DFT results

Crystal & Space group & Case & Functional & Remark & Result & observed \\
\hline
silver copper tin selenide Ag2CuSnSe4 & I-4, no. 82 & point defect Ag_i[0], supercell of 32 atoms & r2SCAN+SOC & - & DOS within ~0.4 eV of EF 0.478 states/eV per atom & - \\
rubidium titanium selenide RbTi5Se8 & C2/m, no. 12 & point defect V_Ti[0] (site 3 of 3), supercell of 28 atoms & rev-vdW-DF2 & - & DOS within ~0.4 eV of EF 0.622 states/eV per atom & - \\
C4N4Nb5Zr3 & P1, no. 1 & point defect V_N[0] (site 1 of 4), supercell of 32 atoms & PBEsol & - & DOS within ~0.4 eV of EF 0.344 states/eV per atom & - \\
zirconium tantalum silicide Zr2Ta3Si4 & P2_1/c, no. 14 & point defect V_Si[0] (next to 1 Si, 5 Ta and 3 Zr), supercell of 36 atoms & r²SCAN & - & DOS within ~0.4 eV of EF 0.301 states/eV per atom & - \\
intermetallic AuAgIn & I4mm, no. 107 & - & PBEsol & - & DOS within ~0.4 eV of EF 0.316 states/eV per atom & - \\
intermetallic Mg2Cd3AgCu2 & C222, no. 21 & - & vdW-DF & - & DOS within ~0.4 eV of EF 0.267 states/eV per atom & - \\
intermetallic TaVW4 & P4/mmm, no. 123 & point defect Ta_W[0] (next to 4 Ta, 1 V and 9 W), supercell of 24 atoms & r²SCAN & - & DOS within ~0.4 eV of EF 0.543 states/eV per atom & - \\
Ba2YAg3Bi4 & P-4m2 & neutral H interstitial, 30-atom cell & BLYP & - & DOS within ~0.4 eV of EF 0.314 states/eV per atom & - \\
intermetallic Ca2AgGa3Al4 & P-4m2, no. 115 & - & r²SCAN & - & DOS within ~0.4 eV of EF 0.254 states/eV per atom & - \\
As7Cu6PbPt2Sr4 & C2, no. 5 & two dopants in close proximity & r²SCAN & - & DOS within ~0.4 eV of EF 0.374 states/eV per atom & - \\
As4S3SiY8 & R-3m, no. 166 & point defect Ge_As (site 1 of 2), sublattice concentration 1/8 & HSE06 & - & DOS within ~0.4 eV of EF 0.181 states/eV per atom & - \\
Cu2GeO4 & Fddd, no. 70 & - & PBEsol & not the ground state; doubtful: the moment doesn't fit the electron count, so bands are partly filled on this k-mesh & DOS within ~0.4 eV of EF 0.323 states/eV per atom; degree of spin polarisation around EF -2.58 %; maximum site-projected spin moment 0.481 μB & Cu2GeO4 (I41/amd): ordered moment 0.89 μB (for Cu, 2 K, neutron powder diffraction) \\